First-principles data

InGaAl2P4(100) surface [I-42m], 11.1 Å thick film / HSE12 / E_vac − E_VBM 5.94 eV
MgCuMn3O8 [C2/m] / r2SCAN / DOS near EF (about ±0.4 eV) 0.218 states/eV per atom / DOS spin polarization near EF -40.11 % / maximum local spin moment 2.761 μB
BaFeNiP2O8 [R3] / PBEsol+DMFT / largest screened d-shell local moment in the paramagnetic phase 3.838 μB / largest unscreened (instantaneous) d-shell local moment 3.858 μB
Sr2Pd [I4/mmm] / PBEsol / DOS near EF (about ±0.4 eV) 0.634 states/eV per atom
TiMo2SiC4 [P3m1], (11-20) surface, 8.3 Å film / PBEsol / CBM depth below vacuum 4.22 eV
Zr3NbN3(001) surface [Cmcm], 4.6 Å thick film / PBEsol / DOS near EF (about ±0.2 eV) 0.491 states/eV per atom
Ag4TeO4S [P213], Fe substituting for Ag (6-fold site), 1 in 16 / r2SCAN (remark: doubtful: the moment doesn't fit the electron count, so bands are partly filled on this k-mesh) / calculated width of the largest electronic gap close to EF 0.798 eV / calculated energy separation between the highest filled and lowest empty states 0.000 eV
Pd5Au(010) surface [Cmmm], 11.7 Å thick film / r2SCAN / specific surface energy 1.77 J/m^2
ZnPSeS2 [C2/m] / GLLB-SC / directionally averaged hole effective mass (harmonic mean) 0.708 mₑ
Rh2ZnGe(110) surface [P4/mmm], 6.4 Å thick film / r2SCAN / calculated E_gap 0.00 eV
Mg5CdS6 [C2/m], (010) surface, 11.1 Å film / HSE06 / E_vac − E_VBM 5.58 eV
orthorhombic LaInO3 [Pnma], Ca substituting for La, 1 in 8 / r2SCAN / substitution energy 3.99 eV
double perovskite SFRO(100) surface [I4/m], 8.3 Å thick film / r2SCAN (remark: doubtful) / specific surface energy 1.27 J/m^2
AuAg2In4 [P-1] / GAM / DOS near EF (about ±0.4 eV) 0.382 states/eV per atom
Sr4Au2N(100) surface [I4/mmm], 12.6 Å thick film / HSE06 (remark: doubtful: it includes the strain energy of another functional's geometry) / specific surface energy 0.45 J/m^2
Zr5Rh4Cu(110) surface [P4/mmm], 9.3 Å thick film / PBEsol / work function Φ 3.88 eV
Mg3Y4Bi(11-20) surface [R-3m], 13.3 Å thick film / r2SCAN / DOS near EF (about ±0.2 eV) 0.927 states/eV per atom
NpSi(001) surface [Cmcm], 17.0 Å thick film / r2SCAN+SOC (remark: doubtful: it includes the strain energy of another functional's geometry) / specific surface energy 1.50 J/m^2
alpha-BaZrP2O8 [C2/m], S at the O position (SO) (site 2 of 3), on 1 of 32 sublattice sites / HISS / calculated width of the largest electronic gap close to EF 5.893 eV / calculated energy separation between the highest filled and lowest empty states 5.893 eV
BaW2O6 [C2/m], Mn substituting for W, 1 in 8 / r2SCAN+rVV10 (remark: doubtful: it includes the strain energy of another functional's geometry) / substitution energy -0.49 eV
Sr2PtNiO6(11-20) surface [R-3], 5.6 Å thick film / HSE06 / calculated lowest direct bandgap 1.274 eV
C54 titanium disilicide / AM05 / calculated E_gap 0.00 eV; vs observed: band gap 0 eV (a metal, no gap)
Sc2IrCu [Fm-3m], W at the Sc position (WSc), on 1 of 16 sublattice sites / PBEsol / DOS near EF (about ±0.4 eV) 0.633 states/eV per atom
HfZrCN [P3m1] / AM05 / DOS near EF (about ±0.2 eV) 0.234 states/eV per atom
ScSbNi2O6 [R3], Zn at the Ni position (ZnNi) (site 2 of 2), on 1 of 8 sublattice sites / PBEsol / substitution energy -1.39 eV
Cd4SSe2Te [I-42m] / PBEsol (remark: without LO-TO splitting) / highest-frequency Γ mode without LO–TO splitting 265 cm^-1
AlGaP2Te4Se4 [P1] / PBEsol / electron band mass 0.60 mₑ
RuCu8Al3 [P3m1], neutral vacancy on the Cu sublattice (VCu) (site 6 of 8), 36-atom supercell, referenced to the pure elements / r2SCAN+SOC (remark: doubtful: it includes the strain energy of another functional's geometry) / formation energy E_f 0.46 eV
K4ZnSb2 [R-3m], (10-10) surface, 5.1 Å film / PBEsol / calculated lowest direct bandgap 0.509 eV
Y2ScTe2 [P4/mbm] / MACE-MPA-0 (machine-learned potential) / modulus of rigidity (Hill average) 33.69 GPa / isotropic Young's modulus in the Voigt–Reuss–Hill (VRH) scheme 86.36 GPa / C11 89.89 GPa / C12 56.43 GPa / C13 48.52 GPa / C33 107.5 GPa
Ge7C [P-43m] / LDA / DOS near EF (about ±0.4 eV) 0.114 states/eV per atom
Nb3MoIr6Co6 [Imm2] / r2SCAN / magnetization M 0.40 μ_B/atom